Simulation summary

## rhombohedral Sn<sub>4</sub>C<sub>3</sub>Ge [R3m, No. 160]
PET-OMat-S (machine-learned potential) results
remark: doubtful: it includes the strain energy of another functional's geometry
enthalpy of formation: 0.74 eV/atom

## tetragonal SnTiPb<sub>2</sub>O<sub>6</sub> [P4/mmm, No. 123]
DFT (LDA) results
remark: doubtful: it includes the strain energy of another functional's geometry
enthalpy of formation: -2.11 eV/atom

## monoclinic AlSc<sub>2</sub>Y<sub>3</sub>N<sub>6</sub> [Cm, No. 8]
DFT (LDA) results
remark: doubtful: it includes the strain energy of another functional's geometry
enthalpy of formation: -2.02 eV/atom

## hexagonal Cu<sub>3</sub>As (tricopper arsenide) [P6<sub>3</sub>/mmc, No. 194]
DFT-PBEsol results
enthalpy of formation: 0.10 eV/atom
experimental value: Cu3As (phase not stated): formation enthalpy -2.8 kcal/mol (298 K)

## orthorhombic CaPbH<sub>4</sub> [Pmn2<sub>1</sub>, No. 31]
PBE+D3(BJ) results
enthalpy of formation: -0.10 eV/atom

## trigonal AlGa<sub>2</sub>InSe<sub>4</sub> [P3m1, No. 156]
PET-OMat-S+D3(BJ) (machine-learned potential) results
enthalpy of formation: -0.55 eV/atom

## tetragonal Co<sub>6</sub>WTi [P4/mmm, No. 123]
DFT (LDA) results
remark: doubtful: it includes the strain energy of another functional's geometry
enthalpy of formation: -0.25 eV/atom

## monoclinic Al<sub>3</sub>InAsSb<sub>3</sub> [Cm, No. 8]
WC results
remark: doubtful: it includes the strain energy of another functional's geometry
enthalpy of formation: -0.17 eV/atom

## tetragonal Ti<sub>2</sub>ZrPb<sub>3</sub>O<sub>9</sub> [P4/mmm, No. 123]
DFT (r2SCAN) results
remark: doubtful: it includes the strain energy of another functional's geometry
enthalpy of formation: -2.61 eV/atom

## orthorhombic NiPtV [Imm2, No. 44]
MACE-MPA-0 (machine-learned potential) results
enthalpy of formation: -0.43 eV/atom

## orthorhombic ZnSrOTe [Cmcm, No. 63]
DFT (r2SCAN) results
remark: doubtful: it includes the strain energy of another functional's geometry
enthalpy of formation: -1.56 eV/atom

## Pb5C4Ge [R3m]
DFT-PBEsol results
enthalpy of formation: 1.33 eV/atom

## tetragonal ScPO<sub>4</sub> (scandium phosphate) [I-4, No. 82]
DFT-PBE results
enthalpy of formation: -2.86 eV/atom

## monoclinic CoRbPBr [Cc, No. 9]
revPBE results
enthalpy of formation: -0.57 eV/atom

## monoclinic Sb<sub>2</sub>STe<sub>2</sub> [Cm, No. 8]
DFT (LDA) results
remark: doubtful: it includes the strain energy of another functional's geometry
enthalpy of formation: -0.10 eV/atom

## rhombohedral AlGa<sub>2</sub>LuSe<sub>6</sub> [R3, No. 146]
DFT-PBEsol results
enthalpy of formation: -0.81 eV/atom

## orthorhombic Al<sub>4</sub>Cu<sub>3</sub>Ag<sub>3</sub>La<sub>2</sub> [Amm2, No. 38]
DFT-PBEsol results
remark: doubtful: it includes the strain energy of another functional's geometry
enthalpy of formation: -0.35 eV/atom

## rhombohedral BiSbSe<sub>3</sub> [R3m, No. 160]
DFT (LDA) results
remark: doubtful: it includes the strain energy of another functional's geometry
enthalpy of formation: -0.29 eV/atom

## rhombohedral Cd<sub>4</sub>PtAuLi<sub>2</sub> [R3m, No. 160]
RPBE results
remark: doubtful: it includes the strain energy of another functional's geometry
enthalpy of formation: -0.29 eV/atom

## Mg2CdZn3O6 [P3m1]
optB88-vdW results
remark: doubtful: it includes the strain energy of another functional's geometry
enthalpy of formation: -2.07 eV/atom

## rhombohedral InTlCd<sub>4</sub>Sr<sub>2</sub> [R-3m, No. 166]
DFT-PBE results
remark: doubtful: it includes the strain energy of another functional's geometry
enthalpy of formation: -0.23 eV/atom

## tetragonal YTaO<sub>4</sub> (yttrium tantalate) [P-4m2, No. 115]
DFT (r2SCAN) results
remark: doubtful: it includes the strain energy of another functional's geometry
enthalpy of formation: -3.36 eV/atom
experimental value: YTaO4 (M' monoclinic, P2/c): formation enthalpy -2067 kJ/mol (powder, 298 K, oxide melt solution calorimetry with literature oxide enthalpies)

## monoclinic VPO<sub>5</sub> (vanadyl phosphate) [C2/c, No. 15]
DFT-PBE results
remark: doubtful: it includes the strain energy of another functional's geometry
enthalpy of formation: -2.08 eV/atom
experimental value: VPO5 (phase not stated): formation enthalpy -1658.5 kJ/mol (298 K)

## trigonal ZrRbCsF<sub>6</sub> [P3m1, No. 156]
DFT-PBEsol results
enthalpy of formation: -3.43 eV/atom